DFT results

With r²SCAN, we obtain for As4CsH3O12 (P1) a computed least direct gap of 3.85 eV.
With HSE, we obtain for BaFSbTe2 (P4/nmm) a computed least direct gap of 0.27 eV, a computed band gap with spin-orbit coupling of 0.11 eV and a computed least direct gap with spin-orbit coupling of 0.11 eV.
With HSE, we obtain for Cs2PuB2O7 (C2/c) a computed least direct gap of 2.98 eV.
Calculations on NaPdSnO4 (sodium palladium tin oxide) (Imma) with HSE yield a computed least direct gap of 2.14 eV.
When CuAlBrCl3 (alloy, P-42c) is measured, the optical gap is 4.39 eV (diffuse reflectance onset). With HSE, we obtain for CuAlBrCl3 (P1) a computed least direct gap of 4.57 eV and a computed band gap with spin-orbit coupling of 4.48 eV.
With HSE, we obtain for GeO3RbTl (P-1) a computed least direct gap of 4.16 eV, a computed band gap with spin-orbit coupling of 3.73 eV and a computed least direct gap with spin-orbit coupling of 4.07 eV.
Calculations on N2OZr2 (P1) with HSE yield a computed least direct gap of 2.93 eV and a computed band gap with spin-orbit coupling of 2.81 eV.
With HSE, we obtain for Cs2ZnPdCl6 (cesium zinc palladium chloride) (I4/mmm) a computed least direct gap of 2.72 eV and a computed band gap with spin-orbit coupling of 2.39 eV.
With HSE, we obtain for NaP15 (sodium phosphide) (P-1) a computed least direct gap of 2.18 eV and a computed band gap with spin-orbit coupling of 2.04 eV.
With r2SCAN+rVV10, we obtain for C11H16Cl2N2OPdS (P-1) a computed least direct gap of 2.37 eV.
With r²SCAN, we obtain for PmBiO4 (C2/c) (remark: 4f levels left out) a computed least direct gap of 1.38 eV, a computed band gap with spin-orbit coupling of 1.30 eV and a computed least direct gap with spin-orbit coupling of 1.40 eV.
With HSE, we obtain for Ba2H7O7Tl (C2/c) a computed least direct gap of 4.15 eV, a computed band gap with spin-orbit coupling of 4.10 eV and a computed least direct gap with spin-orbit coupling of 4.13 eV.
With HSE, we obtain for AsPS3 (Ima2) a computed least direct gap of 2.66 eV and a computed band gap with spin-orbit coupling of 2.54 eV.
Calculations on C12H12Cl4CuN2 (P-1) with r2SCAN+rVV10 yield a computed least direct gap of 1.31 eV.
Calculations on GeIn2Te6 (C2/c) with HSE yield a computed least direct gap of 1.38 eV, a computed band gap with spin-orbit coupling of 1.25 eV and a computed least direct gap with spin-orbit coupling of 1.29 eV.
With HSE, we obtain for NaNiPuSe3 (sodium nickel plutonium selenide) (Cmcm) a computed least direct gap of 0.14 eV.
Calculations on C16H13Cl2N3S (C2/c) with HSE yield a computed least direct gap of 2.76 eV and a computed band gap with spin-orbit coupling of 2.72 eV.
Calculations on Br7SY3 (P3m1) with HSE yield a computed least direct gap of 4.29 eV and a computed band gap with spin-orbit coupling of 4.21 eV.
Calculations on Br2F4MoRb2 (I4/mmm) with HSE yield a computed least direct gap of 2.65 eV.
With r2SCAN+rVV10, we obtain for Rb3KCdCl6 (rubidium potassium cadmium chloride) (R-3c) a computed least direct gap of 4.84 eV.
Calculations on C4H8K2N4NiO10 (P2_1/c) with HSE yield a computed least direct gap of 4.01 eV and a computed band gap with spin-orbit coupling of 3.91 eV.
With HSE, we obtain for verneite (Al2Ca3F14Na2) a computed least direct gap of 9.65 eV and a computed band gap with spin-orbit coupling of 9.59 eV.
Calculations on PmTb3S6 (promethium terbium sulfide) (P2_1/m) with HSE (remark: 4f levels left out) yield a computed least direct gap of 1.83 eV.
With HSE, we obtain for C4H14Cl2N2 (P21/c) a computed least direct gap of 7.03 eV and a computed band gap with spin-orbit coupling of 6.81 eV.